Calculated properties

HSE run on YPdZnGe2 (I-4m2), neutral zinc vacancy, 25-atom cell, from the pure elements (remark: doubtful: it includes the strain energy of another functional's geometry) finished: energy of formation = 0.37 eV
r²SCAN run on Sc2Pt9Ni (P4/mmm), Ti substituting for Sc, 1 in 4 (remark: doubtful) finished: spin polarization near the Fermi level = -13.82 %, total spin magnetic moment of the cell = 3.983 μ_B, largest on-site spin moment = 1.086 μ_B
r²SCAN run on Cd3Zn2S3Te2 (Cm) finished: computed widest band gap in the vicinity of the Fermi level = 0.342 eV, computed highest occupied to lowest unoccupied eigenvalue gap = 0.342 eV
MS1 run on Zr5Pb3Se (P63/mcm), tellurium atom occupying a selenium lattice site, 1 in 4 finished: electronic DOS in a window of about ±0.4 eV centered on the Fermi energy = 0.484 states/eV per atom
GGA-PBEsol run on monoclinic fergusonite lutetium orthoniobate(010) slab, 16.2 Å film finished: IP = 7.18 eV
SOGGA11 run on Cs2PtP2 (C2/c), arsenic atom occupying a phosphorus lattice site, 1 in 12 finished: computed widest band gap in the vicinity of the Fermi level = 0.963 eV, computed highest occupied to lowest unoccupied eigenvalue gap = 0.963 eV
GGA-PBEsol run on K4Au4SeS7 (Imm2) finished: hole effective mass (harmonic mean over directions) = 2.054 m0, E_mix (ref. KAuSe2 and KAuS2, both P4/mbm) = 2.048 meV atom⁻¹
GGA-PBEsol run on Cs2AlH5 (P4/mmm) finished: bulk modulus B = 20 GPa
PBEsol+DMFT run on CrPd14Te (P4/mmm) finished: long-time d-shell moment in the paramagnet (maximum over sites) = 4.331 μ_B, largest instantaneous d-shell moment m_inst = 4.416 μ_B
r²SCAN run on LiFeN (Pmn21) finished: computed electronic band gap = 0.00 eV
HSE run on distrontium stannate (P42/ncm) finished: computed widest band gap in the vicinity of the Fermi level = 4.645 eV, computed highest occupied to lowest unoccupied eigenvalue gap = 4.645 eV [experimental value: Sr2SnO4 (Cmce): optical gap = 4.6 eV (roughly, at an unstated temperature, by optical absorption)]
GGA-PBEsol run on LaYP2 (R-3m), Se substituting for P, 7.14% Se finished: electronic DOS in a window of about ±0.4 eV centered on the Fermi energy = 0.138 states/eV per atom
HSE run on YCuSTe(010) slab (P21/c), 11.0 Å film finished: specific surface energy = 0.78 J m-2
HISS run on BaAuZn2Ga (I4mm), hafnium atom occupying a barium lattice site, 1 in 5 finished: electronic DOS in a window of about ±0.4 eV centered on the Fermi energy = 0.365 states/eV per atom
HSE run on Y4InSnC2 (P-6m2), (11-20) surface, 7.1 Å film (remark: doubtful) finished: electronic DOS in a window of about ±0.2 eV centered on the Fermi energy = 0.488 states/eV per atom
r²SCAN run on RbLi2F3(100) slab (I4/mmm), 3.8 Å film finished: IP = 7.22 eV